Calculated properties

Mo2TcB2 in P4/mbm, #127 was studied in r²SCAN, where its magnetic moment per atom equals 0.00 μB/atom. Within r²SCAN, Ca3SnO4 in P2_1/m, #11 is found to have a formation energy of -2.69 eV atom⁻¹. Within r²SCAN+rVV10, MnAuNbS4 in P-3m1, #164 is found to have an average volume per atom of 18.6 Å³/atom. Within r²SCAN, the (112) surface of Mo3Cr in P4/nmm, #129 is found to have a work function Φ of 4.01 eV. Within r²SCAN+rVV10, YBiIrSe5 in Pmn21 is found to have an average volume per atom of 24.9 Å³/atom. Sn2SiO4 in P2, #3 was studied in r²SCAN+rVV10, where its density ρ equals 5.16 g cm⁻³, its ΔE vs. competing phases equals 48 meV/atom and its E_coh per atom equals 5.40 eV atom⁻¹. The (13-1) surface of NbPO5 in C2, #5 was studied in r²SCAN, where its surface energy equals 0.43 J m-2. When CaAuBi (F-43m) is measured, the volume is 26.80 Å³/atom (diffraction). Within r²SCAN+rVV10, CaAuBi in F-43m is found to have an average volume per atom of 27.0 Å³/atom. Within r²SCAN, Fe3Ni24Ge4Sb in Pm-3m, #221 is found to have a modulus of rigidity of 90 GPa and an elastic modulus (E) of 235 GPa. Within r²SCAN+U+rVV10, CuCoO(AsO4) in C2/m is found to have a formation energy of -1.12 eV atom⁻¹. Within r²SCAN+U, CuRuO2 in P2_1/m, #11 is found to have a modulus of rigidity of 41 GPa and an elastic modulus (E) of 114 GPa. Ta2MoO7 in C2/c, #15 was studied in r²SCAN+U, where its density ρ equals 7.97 g cm⁻³ and its ΔE vs. competing phases equals 16 meV/atom. Within r²SCAN, Hf5Fe2Cu in Cm, #8 is found to have a density ρ of 12.30 g cm⁻³, a ΔE vs. competing phases of 94 meV/atom, an E_coh per atom of 5.69 eV atom⁻¹ and a DOS at the Fermi level of 0.74 per eV per atom. Li3CoH6 in C2/m, #12 was studied in r²SCAN, where its modulus of rigidity equals 32 GPa and its elastic modulus (E) equals 80 GPa. Within r²SCAN+rVV10, GeSiS in P2 is found to have a density ρ of 3.42 g cm⁻³, a ΔE vs. competing phases of 148 meV/atom and an E_coh per atom of 4.21 eV atom⁻¹. Within r²SCAN+rVV10, Sc2MgGeP4 in P2/m, #10 is found to have a calculated energy gap of 0.00 eV.